{"formula": "HfAu4", "sg": "I4/mmm, #139", "xc": "r²SCAN", "theoretical density [g/cc]": 17.67, "mean NN distance [Å]": 2.848, "a [Å]": 3.560, "unit cell dimension c [Å]": 14.34, "average distance from the Hf site to its 12 nearest neighbors [Å]": 2.996}
{"formula": "YCo5", "sg": "P6/mmm", "case": "+1.5% shear strain between [11-20] and [1-100]", "xc": "GGA-PBEsol", "mean NN distance [Å]": 2.454, "d_min(Co–first shell) [Å]": 2.381, "maximum first-shell bond length around cobalt [Å]": 2.430}
{"formula": "Ta5Mn3", "sg": "P4/mmm", "case": "+1.5% uniaxial strain along [001]", "xc": "TM", "DOS within ~0.2 eV of E_F [states/eV per atom]": 0.343}
{"formula": "Ta5W3", "sg": "P4/mmm, #123", "xc": "GGA-PBEsol", "DOS within ~0.2 eV of E_F [states/eV per atom]": 0.907}
{"formula": "La12Sn3Al", "sg": "P4/mmm, #123", "xc": "r²SCAN", "formation energy [eV per atom]": -0.5}
{"formula": "HfZr2SiC4", "sg": "P3m1, #156", "case": "P = 5 GPa", "xc": "DD-RSH-CAM", "theoretical band gap E_g [eV]": 1.2}
{"formula": "C4Cl3CoO4Si", "sg": "R3, #146", "xc": "HSE06+D3", "theoretical direct band gap [eV]": 5.433}
{"formula": "BaNi3", "sg": "R-3m, #166", "xc": "r²SCAN", "a [Å]": 4.086, "unit cell dimension c [Å]": 15.93, "theoretical density [g/cc]": 6.781, "mean NN distance [Å]": 2.495, "d_min(Ni–first shell) [Å]": 2.369, "maximum first-shell bond length around nickel [Å]": 2.400}
{"formula": "Mn5Ru", "sg": "P-62m", "xc": "GGA-PBEsol", "formation energy [eV per atom]": 0.0}
{"formula": "Ba2MgSe2F2", "sg": "P-4m2, #115", "xc": "SevenNet-0+D3(BJ) (machine-learned potential)", "bulk elastic modulus [GPa]": 49}
{"formula": "Pt5S8Se2", "sg": "P-3m1, #164", "xc": "HSE06+D3", "volume per atom [Å3/atom]": 19}
{"formula": "SmAg2Ge2", "sg": "I4/mmm", "xc": "PET-OMat-S (machine-learned potential)", "formation energy [eV per atom]": -0.4}
{"formula": "AuSeO3", "sg": "P2_1/m, #11", "xc": "SevenNet-0 (machine-learned potential)", "min. optical phonon freq. at Γ (imag. as negative) [cm⁻¹]": -112.2}
{"formula": "FeIn3", "sg": "P4_2/mnm, #136", "xc": "r²SCAN", "theoretical density [g/cc]": 7.966, "mean NN distance [Å]": 2.607, "a [Å]": 6.825, "unit cell dimension c [Å]": 7.165, "first-shell ⟨d⟩ at the In site [Å]": 2.661}
{"formula": "K2CdTiO4", "sg": "I-4, #82", "case": "+3.38% [001]/[110] shear strain", "xc": "HSE06", "remark": "doubtful: it relaxed to a cell whose proportions differ from the given one's by over 8%", "theoretical direct band gap [eV]": 4.819, "harmonic mean of the directional hole effective masses [mₑ]": 4.554, "E_strain [meV per atom]": 1.700, "shear stress [GPa]": 0.908}
{"formula": "Ni2CuIn4", "sg": "R-3m, #166", "xc": "SevenNet-0 (machine-learned potential)", "formation energy [eV per atom]": -0.1}
{"formula": "Cu3Pt2Ni", "sg": "P3m1", "xc": "HSE06", "theoretical band gap E_g [eV]": 0.0}
{"formula": "YNbSe4", "sg": "C2/c, #15", "case": "(100) in-plane biaxial strain of +1.5%", "xc": "r²SCAN", "maximum first-shell bond length around selenium [Å]": 3.025, "lattice strain perpendicular to the (100) planes [%]": -1.202}
{"formula": "Na2InBiI6", "sg": "R3, #146", "xc": "HSE06", "theoretical band gap E_g [eV]": 2.3}
{"formula": "Mg3HfRh8", "sg": "P3m1", "xc": "GGA-PBEsol", "DOS within ~0.4 eV of E_F [states/eV per atom]": 0.727}
{"formula": "Mg2Hf2SbAs", "sg": "Cmcm, #63", "xc": "r²SCAN", "DOS within ~0.4 eV of E_F [states/eV per atom]": 0.403}
{"formula": "Mg2YAsO6", "sg": "R3", "xc": "HSE06+BSE", "E_B of the lowest-lying direct exciton [eV]": 1.560, "photon energy of the first optically allowed exciton resonance [eV]": 5.095, "BSE refractive index at 589 nm": 1.916}
{"formula": "AgAuS", "sg": "Ima2", "xc": "TPSS", "energy at which optical absorption first reaches 10 per micrometre [eV]": 1.484, "reflectivity R(λ = 589 nm) [%]": 32.25, "589 nm refractive index": 3.351, "k (589 nm)": 0.925, "193 nm refractive index": 1.610, "k (193 nm)": 1.573}
{"formula": "scheelite-type BaWO4", "sg": "I41/a", "case": "-1.2% uniaxial strain along [001]", "xc": "GW (G0W0@r²SCAN)", "theoretical direct band gap [eV]": 7.250}
{"formula": "SnGe7C2", "sg": "I-4m2, #119", "case": "+1.5% [100] uniaxial strain, lateral dimensions fixed", "xc": "GGA-PBEsol", "E_strain [meV per atom]": 1.877, "σ (uniaxial, tension positive) [GPa]": 2.071}
{"formula": "zincite (zinc oxide)", "case": "+2.25% [11-20]/[1-100] shear strain", "xc": "LDA", "harmonic mean of the directional hole effective masses [mₑ]": 0.461, "E_strain [meV per atom]": 0.743, "shear stress [GPa]": 0.931, "observed": "unstrained ZnO (P63mc): hole mass 0.59 m_e (overall value)"}
{"formula": "Ba3FeSn2O9", "sg": "P-3m1", "case": "at 5 GPa", "xc": "r²SCAN", "volume per atom [Å3/atom]": 13}
{"formula": "V2Co3Pd", "sg": "C2", "case": "on the lattice of V2Co3Ni", "xc": "GGA-PBEsol", "mean NN distance [Å]": 2.439, "average distance from the Pd site to its 12 nearest neighbors [Å]": 2.497}
{"formula": "C18H12IN3O3", "sg": "P-1", "xc": "r²SCAN+D3(BJ)", "volume per atom [Å3/atom]": 10}
{"formula": "Sr2NiI", "sg": "P2_1/m, #11", "xc": "GGA-PBEsol", "theoretical density [g/cc]": 4.739, "mean NN distance [Å]": 2.952, "a [Å]": 6.545, "b [Å]": 4.219, "unit cell dimension c [Å]": 9.304, "conventional unit-cell parameter β [°]": 100.2}
{"formula": "HfZrTiO6", "sg": "I4mm, #107", "xc": "r²SCAN", "remark": "doubtful", "harmonic mean of the directional hole effective masses [mₑ]": 0.649}
{"formula": "bcc tungsten", "case": "-2.25% uniaxial strain parallel to [111]", "xc": "EAM (force field)", "volume per atom [Å3/atom]": 15, "observed": "unstrained W (Im-3m): volume 15.85 Å³/atom (diffraction)"}